When the ordered Sn0.5Si0.5O2 (100) surface [Pmn21] (7.4 Å slab) is calculated with PBE, the conduction band minimum below the vacuum level is 6.04 eV.
When the In2AlP2As (11-20) surface [P3m1] (6.1 Å slab) is calculated with LDA, the conduction band minimum below the vacuum level is 4.98 eV.
We ran HSE06@PBE on the wurtzite CdSe (11-20) surface [P63mc] (8.6 Å slab) and found that its conduction band minimum below the vacuum level is 4.00 eV. Experiment gives CdSe (wurtzite, P63mc) an electron affinity of 4.95 eV (300 K).
We ran PBE on the (11-20) surface of Y2Ni2SiTe [R3m] (8.6 Å film) and found that its conduction band minimum below the vacuum level is 2.62 eV.
When the (100) surface of β-Ga2O3 [C2/m] (6.1 Å film) is calculated with PBE0@PBE, the conduction band minimum below the vacuum level is 4.30 eV. In the lab, it shows an electron affinity of 4 eV (single crystal, (100) face, photoemission spectroscopy).
When the chalcopyrite CdGeAs2 (110) surface (6.3 Å slab) is calculated with revTPSS, the conduction band minimum below the vacuum level is 4.64 eV.
When the (100) surface of rutile GeO2 [P42/mnm] (11.1 Å film) is calculated with LAK, the conduction band minimum below the vacuum level is 5.95 eV.
When the YNbO4 (001) surface [P2/c] (10.6 Å slab) is calculated with LDA, the conduction band minimum below the vacuum level is 4.11 eV.
When the (110) surface of cubic BAs [F-43m] (10.1 Å film) is calculated with PBE0@PBE, the conduction band minimum below the vacuum level is 4.06 eV.
We ran LDA on the wurtzite CdTe (10-10) surface (4.0 Å slab) and found that its conduction band minimum below the vacuum level is 3.90 eV. Measurements on CdTe (F-43m) find an electron affinity of 4.5 eV (300 K).
We ran PBEsol on the ordered Cs0.5Li0.5Br (100) surface [P4/nmm] (15.7 Å slab) and found that its conduction band minimum below the vacuum level is 1.67 eV.
We ran rVV10 on a sheet of MoSSe [Pnma] (1 layer) and found that its conduction band minimum below the vacuum level is 4.21 eV.
We ran vdW-DF-C09 on the InSb (110) surface (13.8 Å slab) and found that its conduction band minimum below the vacuum level is 3.97 eV. In experiments on it, the electron affinity is 4.59 eV (single crystal, (110) face, photoelectric threshold minus gap).
When the (11-20) surface of Si5CGe4 [R3m] (3.8 Å film) is calculated with LDA, the conduction band minimum below the vacuum level is 4.51 eV.
We ran PW91 on the GaAlS3 (010) surface [Cc] (9.6 Å slab) and found that its conduction band minimum below the vacuum level is 4.19 eV.
We ran rVV10 on a nanosheet of BiInI2Br4 [P1] (3-layer) and found that its conduction band minimum below the vacuum level is 4.78 eV.